Measurements on TlAlF4 (P4/mmm) find a volume of 13.87 Å³/atom (diffraction). According to PBEsol, thallium tetrafluoroaluminate (space group C2/c) has a V/N of 13.6 Å³/atom.
According to r2SCAN, LuTiVB6 (space group P-6m2) has a calculated bandgap of 0.00 eV.
Experiment gives KSb (P21/c) a band gap of 0.9 eV. According to HSE06, KSb (space group P21/c) has a calculated lowest direct bandgap of 1.21 eV.
At the r2SCAN+D4 level, WSb2O6 (space group P21/c) shows a Sb-s weight at the VB edge of 24 %.
At the HSE06 level, K2NaBiF6 (space group Fm-3m) shows a calculated bandgap of 6.25 eV.
At the r2SCAN level, cadmium zirconate (space group R3c) shows a total magnetic moment per atom of 0.00 Bohr magnetons per atom.
In experiments on MnPdSb (C1b, F-43m), the saturation moment per atom is 1.32 μB. In experiments on MnPdSb (half-Heusler, F-43m), the ordered moment is 3.95 μB (for Mn, spin moment only, XMCD sum rules). According to r2SCAN, MnPdSb (space group P4/nmm) has a largest site-resolved magnetic moment of 4.19 μB, a magnetic polarization J of 0.85 T, an abs(P(E_F)) of 30 % and an energetic preference for ferromagnetism over the lowest-lying alternative ordering of 51.3 meV per magnetic atom.
Experiment gives Sb2(SO4)3 (P21/c) a volume of 12.96 Å³/atom (diffraction). At the r2SCAN+rVV10 level, antimonous sulfate (space group C2) shows a V/N of 14.4 Å³/atom.
According to PBEsol, Ti3AuN (space group Cmcm) has a V/N of 13.8 Å³/atom.
According to r2SCAN, SrMgIn3 (space group I-4m2) has a ΔE_f of -0.44 eV per atom.
According to r2SCAN, NaSb(BO3)2 (space group R-3) has a mass density of 4.07 g/cm³ and an E_coh of 5.51 eV per atom.
At the r2SCAN level, Sr2Fe4GeP3 (space group Amm2) shows a mass density of 5.16 g/cm³, an energy relative to the most stable decomposition products of 56 meV per atom, an E_coh of 4.25 eV per atom and a DOS at E_F of 0.52 per eV per atom.
In experiments on BiBr3 (C2/m), the volume is 36.37 Å³/atom (diffraction). At the r2SCAN+D4 level, BiBr3 (space group P63/mmc) shows a V/N of 74.2 Å³/atom.
According to r2SCAN, GdRuPO (space group P4/nmm) has a bulk modulus K of 122 GPa.
According to r2SCAN+U, Na2Ni(SeO4)2·2H2O (space group P-1) has a largest site-resolved magnetic moment of 1.72 μB, a magnetic polarization J of 0.00 T and an energetic preference for ferromagnetism over the lowest-lying alternative ordering of -1 meV per magnetic atom.
According to r2SCAN, Mg2Ru3Ir2Si3 (space group R-3m) has a bulk modulus K of 235 GPa.
According to r2SCAN, CdZnB2O5 (space group Pc) has a V/N of 10.5 Å³/atom.
At the r2SCAN+U level, Rb2FePdF6 (space group I4/mmm) shows a V/N of 15.2 Å³/atom.
According to r2SCAN, LuYMn4 (space group F-43m) has a V/N of 19.6 Å³/atom.
In the lab, P4O6 (P21/m) shows a volume of 16.60 Å³/atom (diffraction). At the r2SCAN+D4 level, phosphorus(III) oxide (space group Fd-3m) shows a V/N of 17.1 Å³/atom.
At the r2SCAN level, Zr4AsP3 (space group P-3m1) shows a total magnetic moment per atom of 0.00 Bohr magnetons per atom.
At the r2SCAN+U level, CuCoMnF6 (space group P1) shows a total magnetic moment per atom of 0.44 Bohr magnetons per atom.
At the PBEsol level, Ba3Er4O9 (space group R3) shows a mass density of 7.84 g/cm³.
At the HSE06 level, dipotassium dicarbonate (space group C2) shows a calculated lowest direct bandgap of 7.10 eV.
At the r2SCAN+rVV10 level, BaLa2PdO5 (space group P4/mbm) shows a mass density of 7.18 g/cm³, an energy relative to the most stable decomposition products of -36 meV per atom and an E_coh of 6.22 eV per atom.
According to PBEsol against the same mixture, La2H3Se (space group P-3m1) (compare: mixture) has an energy above the competing phase assemblage at the GGA-PBEsol level of 35 meV per atom.
According to r2SCAN, GdMg2P2 (space group P-3m1) has a G of 51 GPa and a modulus of elasticity of 125 GPa.
According to r2SCAN, Fe2O2F (space group C2/c) has a total magnetic moment per atom of 0.00 Bohr magnetons per atom.
At the r2SCAN+rVV10 level, Rb7V2Cl11 (space group C2/m) shows a largest site-resolved magnetic moment of 2.30 μB, a magnetic polarization J of 0.00 T and an energetic preference for ferromagnetism over the lowest-lying alternative ordering of -251 meV per magnetic atom.
At the r2SCAN+rVV10 level, lithium hexahydroxyplatinate (space group P-3) shows a mass density of 4.70 g/cm³, an energy relative to the most stable decomposition products of 90 meV per atom and an E_coh of 3.88 eV per atom.
According to r2SCAN, YTa2Os3 (space group P4/mmm) has a V/N of 17.5 Å³/atom.
At the r2SCAN+rVV10 level, Cd2Mn3Te5 (space group R3m) (remark: the magnetic order is undecided) shows a largest site-resolved magnetic moment of 4.43 μB, a magnetic polarization J of 0.00 T, an abs(P(E_F)) of 0.0 % and an energetic preference for ferromagnetism over the lowest-lying alternative ordering of -95 meV per magnetic atom.